Calculated properties

Ag (space group Fm-3m)
functional: DFT-r2SCAN
volume: 17.3 Å³ per atom
expt.: volume 17.06 Å³/atom (diffraction)

Ga₂AlAs₃ (space group No. 119)
functional: GW (G0W0@PBE)
calculated smallest direct gap: 1.406 eV

PbSnO₃ (space group No. 38)
functional: DFT-r2SCAN
calculated band gap: 1.51 eV
expt.: PbSnO3 (Fd-3m): band gap 2.8 eV (powder, UV-vis diffuse reflectance)

ReMn₂Sn (space group No. 225)
functional: DFT-r2SCAN
remark: doubtful
density of states within about 0.2 eV of the Fermi level: 0.674 states/eV per atom
mean Fermi velocity: 2.838 10⁵ m/s

Mg₂SnGeO₆ (space group No. 146)
functional: DFT-PBEsol
volume: 10.4 Å³ per atom

Si2CGe (space group P-4m2)
functional: DFT-PBE
lowest optical phonon at the zone centre (negative if imaginary): 144.8 cm⁻¹

CrMoN2 (space group P-3m1), at 2 GPa
functional: DFT-r2SCAN
remark: doubtful
density of states within about 0.2 eV of the Fermi level: 0.634 states/eV per atom
mean Fermi velocity: 4.609 10⁵ m/s

cuprite (Cu₂O)
functional: DFT-PBE
calculated smallest direct gap: 0.689 eV
expt.: band gap 2.17 eV (cubic, 298 K)

Fe₂PtNi (space group No. 65)
functional: PET-OMat-S (machine-learned potential)
lowest optical phonon at the zone centre (negative if imaginary): 113.3 cm⁻¹

Nb₅Si₃ (space group No. 193), pressurized to 4 GPa
functional: DFT-PBE
lattice constant a: 7.515 Å
lattice constant c: 5.234 Å
density: 7.120 g/cm³
mean distance to the nearest neighbour: 2.598 Å
shortest distance from Nb to its first shell of neighbours: 2.591 Å
longest distance from Nb to its first shell of neighbours: 3.245 Å
expt.: Nb5Si3 (Mn5Si3 type, P63/mcm) at ambient pressure: a = 7.505, c = 5.227 Å (Nowotny phase); Nb5Si3 (hexagonal, P63/mcm) at ambient pressure: density 7.05 g/cm³ (stabilized by carbon, nitrogen and boron)

HfVO₄ (space group No. 119)
functional: DFT-PBEsol
energy of formation: -2.85 eV per atom

Zr₃MoC₄ (space group No. 12), +1.5% uniaxial deformation along [001]
functional: DFT-PBE
density of states within about 0.2 eV of the Fermi level: 0.356 states/eV per atom
energy relative to the unstrained cell: 3.456 meV/atom
uniaxial stress, positive in tension: 5.971 GPa